HfZr3Ir2Ga6 in R3m
functional: r2SCAN
density of states within about 0.4 eV of the Fermi level: 0.574 states/eV per atom
energy of mixing from Hf2IrGa3 and Zr2IrGa3 in the R-3m structure: 0.641 meV/atom

CdBeSe$_{2}$(100) surface in Pna2$_{1}$, orthorhombic, 16.8 Å slab
functional: LDA
ionization energy: 6.0 eV

B-V2O5 in C2/c
functional: DD-RSH-CAM
calculated widest gap near the Fermi level: 3.163 eV
calculated gap between filled and empty levels: 3.163 eV
lab value: V2O5 (orthorhombic layered (Pmmn)): optical gap = 2.3 eV (single crystal, 300 K, transmission EELS)

langasite-type Sr$_{3}$Fe$_{3}$Si$_{2}$NbO$_{14}$, B$_{\mathrm{Si}}$, site fraction 1/6
functional: BEEF-vdW
remark: not the ground state
net spin moment of the cell: 44 μB
largest spin moment on one atom: 3.904 μB

alpha-Ta$_{2}$SrO$_{6}$
functional: B3PW91
calculated widest gap near the Fermi level: 5.082 eV
calculated gap between filled and empty levels: 5.082 eV
lab value: band gap = 4.4 eV (orthorhombic)

Ni$_{2}$Cr(001) surface in I4/mmm, tetragonal, 10.7 Å slab
functional: HISS
density of states within about 0.2 eV of the Fermi level: 0.629 states/eV per atom

Nb8Pt, (110) film, about 14 Å thick, with Ta for the outermost Nb
functional: r2SCAN
density of states within about 0.2 eV of the Fermi level: 0.869 states/eV per atom

Sn$_{3}$Ga$_{12}$Sb$_{6}$Te$_{2}$S in Fmm2, orthorhombic
functional: r2SCAN
formation energy: -0.2 eV per atom

AgAuSr in Pnma, orthorhombic
functional: SG4
remark: doubtful: it includes the strain energy of another functional's geometry
formation energy: -0.4 eV per atom

AgLaFr$_{2}$Br$_{6}$ in Fm$\bar{3}$m, cubic, Cl$_{\mathrm{Br}}$, site fraction 1/18
functional: r2SCAN
substitution energy: -0.3 eV

IrCo2Al in P4/mmm, (110) surface, 7.4 Å film
functional: r2SCAN+rVV10
work function: 4.7 eV

SnThRb$_{2}$S$_{4}$ in P2/m, monoclinic, Na$_{\mathrm{Rb}}$ (site 2 of 2), site fraction 1/8
functional: DD-PBE0
calculated widest gap near the Fermi level: 2.313 eV
calculated gap between filled and empty levels: 2.313 eV

ZnLiKTe$_{2}$(100) surface in C2/m, monoclinic, 18.0 Å slab
functional: HSE06
electron affinity: 2.2 eV

A15 V$_{3}$Si, Mo$_{\mathrm{Si}}$, site fraction 1/8
functional: PBEsol
substitution energy: 1.7 eV

GaAu$_{2}$Y$_{3}$Mg$_{3}$(10$\bar{1}$0) surface in P$\bar{6}$2m, hexagonal, 6.6 Å slab
functional: HSE06
work function: 3.1 eV

wolframite-type ScTaO4 in P2/c, Hf substituting for Ta, 25% Hf
functional: OFR2
net spin moment of the cell: 1 μB
largest spin moment on one atom: 0.123 μB